DFT results

SrAl2Sb2 in R-3m | r²SCAN | unit-cell parameter a: 4.380 angstrom | c lattice constant: 27.27 angstrom | crystal density: 4.236 g cm⁻³ | average nearest-neighbor distance: 2.788 angstrom
Sc3Zn4Si2 in P-62m | r²SCAN | unit-cell parameter a: 6.461 angstrom | c lattice constant: 4.087 angstrom | crystal density: 5.087 g cm⁻³ | average nearest-neighbor distance: 2.605 angstrom
N3SO2F in Cc, at 1 GPa | r²SCAN+D3(BJ) (remark: doubtful: two programs disagree under rVV10) | unit-cell parameter a: 6.760 angstrom | volume change: -6.656 % [observed: N3SO2F (Cc): a = 7.002, b = 13.512, c = 5.017 Å (150 K, X-ray diffraction, on the paper's own axes)]
SiGe7 in P-4m2, -2% uniaxial deformation along [110] | HSE | unit-cell parameter a: 3.971 angstrom | c lattice constant: 11.34 angstrom | crystal density: 4.986 g cm⁻³ | average nearest-neighbor distance: 2.434 angstrom | min. Ge–1NN distance: 2.412 angstrom | maximum first-shell bond length around germanium: 2.450 angstrom
TiCoGe in P-62m, under biaxial strain of +3.6% in the (0001) plane | GGA-PBEsol | unit-cell parameter a: 6.305 angstrom | c lattice constant: 3.555 angstrom | crystal density: 7.302 g cm⁻³ | average nearest-neighbor distance: 2.453 angstrom | min. Ti–1NN distance: 2.595 angstrom | maximum first-shell bond length around titanium: 3.275 angstrom [observed: unstrained TiCoGe (Fe2P type, P-62m): a = 6.222, c = 3.728 Å]
rhombohedral BaBiO3 in R-3, +1.6% uniaxial deformation along [0001] | r²SCAN | unit-cell parameter a: 6.168 angstrom | c lattice constant: 15.20 angstrom | crystal density: 7.845 g cm⁻³ | average nearest-neighbor distance: 2.266 angstrom | min. O–1NN distance: 2.129 angstrom | maximum first-shell bond length around oxygen: 2.299 angstrom [observed: unstrained BaBiO3 (R-3): a = 6.179, c = 15.039 Å (diffraction); unstrained BaBiO3 (orthorhombic): density 7.88 g/cm³]
Cu2CdSiSeTe3 in Cm, -3% uniaxial strain along [100] | HSE | unit-cell parameter a: 8.291 angstrom | length of lattice vector b: 8.609 angstrom | c lattice constant: 7.197 angstrom | crystal density: 5.714 g cm⁻³ | average nearest-neighbor distance: 2.472 angstrom | min. Se–1NN distance: 2.313 angstrom
Pd5Ge in C2/m | GGA-PBEsol | unit-cell parameter a: 8.956 angstrom | length of lattice vector b: 4.219 angstrom | c lattice constant: 5.360 angstrom | crystal density: 11.48 g cm⁻³ | average nearest-neighbor distance: 2.525 angstrom | lattice angle β of the conventional cell: 120.3 deg
ScAl3N4 in Amm2, at 2 GPa | r²SCAN | unit-cell parameter a: 3.162 angstrom | length of lattice vector b: 6.368 angstrom | c lattice constant: 8.981 angstrom | crystal density: 3.341 g cm⁻³ | average nearest-neighbor distance: 1.909 angstrom | min. N–1NN distance: 1.865 angstrom
chalcopyrite ZnGeAs2 in I-42d, under biaxial strain of +2.4% in the (110) plane | r²SCAN | unit-cell parameter a: 5.709 angstrom | c lattice constant: 11.47 angstrom | crystal density: 5.117 g cm⁻³ | average nearest-neighbor distance: 2.460 angstrom | min. Ge–1NN distance: 2.459 angstrom | maximum first-shell bond length around germanium: 2.484 angstrom [observed: unstrained ZnGeAs2 (chalcopyrite, I-42d): a = 5.672, c = 11.153 Å (298 K), density 5.32 g/cm³]
MgCd3Te4 in P3m1, -1% uniaxial deformation along [1-100] | HSE | unit-cell parameter a: 4.594 angstrom | c lattice constant: 15.15 angstrom | crystal density: 5.194 g cm⁻³ | average nearest-neighbor distance: 2.820 angstrom | min. Cd–1NN distance: 2.829 angstrom | maximum first-shell bond length around cadmium: 2.845 angstrom
B1 InP | r²SCAN | unit-cell parameter a: 5.495 angstrom | crystal density: 5.837 g cm⁻³ | average nearest-neighbor distance: 2.747 angstrom [observed: InP (F-43m): density 4.79 g/cm³ (theoretical density)]
Co2Al2Ge in P-3m1 | r²SCAN | unit-cell parameter a: 3.944 angstrom | c lattice constant: 4.907 angstrom | crystal density: 6.140 g cm⁻³ | average nearest-neighbor distance: 2.409 angstrom
RhPtNiAl3 in P3m1 | r²SCAN | unit-cell parameter a: 4.203 angstrom | c lattice constant: 5.183 angstrom | crystal density: 9.166 g cm⁻³ | average nearest-neighbor distance: 2.529 angstrom | min. Rh–1NN distance: 2.515 angstrom | maximum first-shell bond length around rhodium: 2.987 angstrom
KGdTe2 in R-3m, +0.8% uniaxial deformation along [0001] | GGA-PBEsol | unit-cell parameter a: 4.453 angstrom | c lattice constant: 24.46 angstrom | crystal density: 5.355 g cm⁻³ | average nearest-neighbor distance: 3.192 angstrom | min. Te–1NN distance: 3.093 angstrom | maximum first-shell bond length around tellurium: 3.488 angstrom [observed: unstrained KGdTe2 (R-3m): a = 4.497 Å (single crystal, single-crystal X-ray diffraction)]
LiLuSTe in P3m1 | HSE | unit-cell parameter a: 4.139 angstrom | c lattice constant: 6.910 angstrom | crystal density: 5.533 g cm⁻³ | average nearest-neighbor distance: 2.554 angstrom